DFT results

| Formula | Space group | System | Functional | Remark | Result | measured |
|---|---|---|---|---|---|---|
| Mg2SnSiN4 | I-4 | neutral Mg vacancy (site 2 of 2), 40-atom cell | DFT (PBEsol) | - | net spin magnetisation per cell 2 μ_B; maximum spin magnetic moment on a single atom 0.241 μ_B | - |
| hcp Li | P63/mmc | - | vdW-DF-C09 | - | volume per atom 20.3 Å3/atom | volume 21.34 Å³/atom (78 K, diffraction) |
| WMo6 | C2/m | (001) surface, 5.2 Å film | r2SCAN meta-GGA | - | electron work function 3.71 eV | - |
| PtNi | R3̄m, no. 166 | - | PET-OMat-S (machine-learned potential) | - | volume per atom 13.5 Å3/atom | - |
| ordered WGe₀.₅Si₁.₅(0 1 0) surface | Amm2, no. 38 | 4.6 Å thick layer | DFT (PBE) | doubtful | DOS near E_F (about ±0.2 eV) 0.782 states/eV per atom | - |
| NaKTeO₃ | P3, no. 143 | - | DFT-LDA | doubtful: it includes the strain energy of another functional's geometry | E_mix (ref. K₂TeO₃ and Na₂TeO₃, both P3̄) 18.56 meV per atom | - |
| ZrHf₂C₃ | P3̄m1, no. 164 | - | DFT (PBEsol) | - | heat of formation -0.98 eV per atom | - |
| cubic titanium hydride | - | neutral vacant titanium site, H-rich case, periodic cell with 48 atoms | DFT (PBEsol) | - | energy of formation 0.78 eV | - |
| AlIn₄P₂As₃(1 0 0) surface | C2, no. 5 | 18.7 Å thick layer | PBE0@PBE | - | electron affinity (EA) 2.89 eV | - |
| cubic strontium fluoride(1 1 1) surface | Fm3̄m, no. 225 | 10.2 Å thick layer | DFT (PBE) | - | mean nearest-neighbour distance 2.516 Å; film thickness measured between the outermost atomic centers 8.376 Å; minimum interatomic distance 2.511 Å | - |
| lanthanum hexaboride | Pm3̄m, no. 221 | barium replacing lanthanum, sublattice concentration 1/8 | r2SCAN+D4 | - | DOS near E_F (about ±0.4 eV) 0.124 states/eV per atom | - |
| GaAlSc₄Y₂N₈ | P1, no. 1 | - | r2SCAN meta-GGA | - | volume per atom 11.8 Å3/atom | - |